DFT results

DFT (PBEsol) gives a free-standing 2D crystal of GeBi2Se2Te2 (remark: doubtful) a valence band maximum below the vacuum level of 5.82 eV.
DFT-LDA predicts that hexagonal BN (uniaxially strained by -1.5% along [1-100]) has a calculated VBM–CBM gap of 3.45 eV. Measurements on unstrained BN (hexagonal, P63/mmc) find a band gap of 6.4 eV (approximate).
rev-vdW-DF2 predicts that AlB2N3 (Amm2, no. 38) (remark: doubtful) has a harmonic average of the effective mass of holes over crystal directions of 1.085 m_e.
MACE-MPA-0 (machine-learned potential) predicts that BiVO4 (Cmmm, no. 65) (remark: doubtful: it relaxed to a cell whose proportions differ from the given one's by over 8%) has an atomic volume of 12.9 Å3/atom. As measured, BiVO4 (Pbcn) has a volume of 13.46 Å³/atom (diffraction).
DFT (PBEsol) predicts that LuAgS2 (I41/amd) (+0.8% biaxial strain in the (100) plane) (remark: without LO-TO splitting) has an ω_max(Γ) of 306 1/cm.
DFT (PBE) gives Nb4TaN5 (P-6m2, no. 187) (uniaxially strained by -2% along [0001]) a near-Fermi-level density of states (DOS, window half-width ≈ 0.2 eV) of 0.115 states/eV per atom.
GLLB-SC gives beta-cristobalite SiO2 (I-42d) (+1.5% biaxial strain in the (001) plane, other dimensions held) a calculated smallest valence-to-conduction band gap at the same k-point of 10.02 eV. Measurements on unstrained SiO2 (P42/mnm) find an optical gap of 8.75 eV (single crystal, 290 K, optical absorption threshold).
DFT (PBEsol) gives B20 MnSi (P213, no. 198) (ε_biax = +1% in the (001) plane) a mass per unit volume of 6.082 g cm⁻³, a mean nearest-neighbor separation of 2.268 Å, a shortest Si–X distance (X in the first shell) of 2.268 Å, a distance from Si to its farthest first-shell neighbor of 2.790 Å and a (001) out-of-plane strain of -0.539 %. Experimentally, unstrained MnSi (cubic, P213) has a density of 5.9 g/cm³.
DFT (PBE) predicts that BaCaHf2O6 (Pmm2, no. 25) has a static relative permittivity of 39.5.
r²SCAN+rVV10 gives TaNbCN (P3m1, no. 156) (+2.4% biaxial strain parallel to (0001), zero out-of-plane strain) a near-Fermi-level density of states (DOS, window half-width ≈ 0.2 eV) of 0.595 states/eV per atom.
DFT (PBE) predicts that cubic LaCoO3 (Pm-3m) (remark: doubtful) has a net magnetic moment μ of 0.32 μB per atom. Measurements on LaCoO3 (phase not stated) find a saturation moment per atom of 0.14 μB (film, 10 K, epitaxially strained on LSAT(111)).
PET-OMat-S (machine-learned potential) predicts that HfZrGe2O8 (P422, no. 89) has a lowest zone-center optical phonon frequency (negative if imaginary) of 129.8 1/cm.
B3LYP predicts that cubic Ag2O (Pn-3m, no. 224) (ε_biax = -0.8% in the (001) plane) has a calculated VBM–CBM gap of 1.56 eV. In experiments on unstrained Ag2O (Pn-3m), the band gap is 1.35 eV (approximate).
GFN1-xTB (tight binding) predicts that IrCo3Si4 (R3) (-1% uniaxial strain along [0001]) has a lowest zone-center optical phonon frequency (negative if imaginary) of 128.1 1/cm.
DFT-LDA gives TiO2 (P3221, no. 154) an E_f of -3.23 eV/atom. In the lab, TiO2 (phase not stated) shows a formation enthalpy of -939.7 kJ/mol (298.15 K).
DFT (PBEsol) gives Zr4Al3C6 (P63/mmc) (at 2.5 GPa) an atomic volume of 12.0 Å3/atom.
rSCAN predicts that MnCl2 (Fm-3m) (remark: not the ground state; doubtful: it includes the strain energy of another functional's geometry) has a total energy with respect to the R-3m structure of 284.7 meV atom⁻¹.
PBEsol0 gives zinc-blende ZnS (ε_biax = +1.6% in the (001) plane) a calculated smallest valence-to-conduction band gap at the same k-point of 3.618 eV. Measurements on unstrained ZnS (sphalerite, F-43m) find a band gap of 3.6 eV (at Γ).
optB86b-vdW gives AlB3N4 (P-6m2) (at 1.5 GPa) an atomic volume of 10.2 Å3/atom.
r2SCAN meta-GGA predicts that Mg2Cd3S4Te (I-4m2, no. 119) has an E_f of -1.06 eV/atom.
PBE+D3(BJ) gives SnPtS4 (C2/m, no. 12) (ε_biax = +2% in the (100) plane) an effective mass of electrons of 0.39 m_e.
rVV10 gives Sb2SSeTe (R3m, no. 160) (ε_biax = -0.75% in the (0001) plane) an energy relative to the unstrained structure of 0.857 meV atom⁻¹ and a mean in-plane stress σ_∥ (positive = tensile) of -0.629 GPa.
PBE0@PBE gives CdZnTe2 (P3m1, no. 156) (uniaxially strained by +0.75% along [11-20]) a calculated VBM–CBM gap of 2.25 eV.
DFT (PBE) predicts that Zr4Co4Sb3P (P-43m, no. 215) has a mass per unit volume of 7.638 g cm⁻³, a mean nearest-neighbor separation of 2.577 Å, an a-axis lattice constant of 6.007 Å and a ⟨d⟩ from the P site to its 4 NNs of 2.528 Å.
DFT (PBEsol) predicts that Zn5S4Se (R3m, no. 160) has an E_f of -0.78 eV/atom.
HSE06 hybrid DFT predicts that SiGe7 (P3m1, no. 156) has a calculated VBM–CBM gap of 0.54 eV.
SevenNet-0 (machine-learned potential) predicts that a free-standing 2D crystal of CdBr2 has an in-plane ⟨Y_2D⟩ of 18.07 N/m.
EAM (force field) predicts that Mg6AuAg (I4/mmm, no. 139) (remark: doubtful) has an energy difference ΔE with respect to the P4/mmm arrangement having 33% dissimilar-atom pairs of 0.346 meV atom⁻¹.
DFT (PBEsol) predicts that WMoO6 (P4mm) has an a-axis lattice constant of 5.284 Å, a unit-cell parameter c of 3.987 Å, a mass per unit volume of 5.606 g cm⁻³, a mean nearest-neighbor separation of 1.805 Å and a distance from Mo to its farthest first-shell neighbor of 1.888 Å.
MACE-MPA-0+D3(BJ) (machine-learned potential) predicts that Y2ScInN4 (R3m, no. 160) has an atomic volume of 13.2 Å3/atom.
DFT (PBEsol) gives GaAl3P2As2 (P3m1, no. 156) (remark: doubtful) an effective mass of electrons of 0.30 m_e.
WC predicts that Ba2ZrTiO6 (Pmm2, no. 25) (uniaxially strained by +0.75% along [001]) has an effective mass of electrons of 0.68 m_e.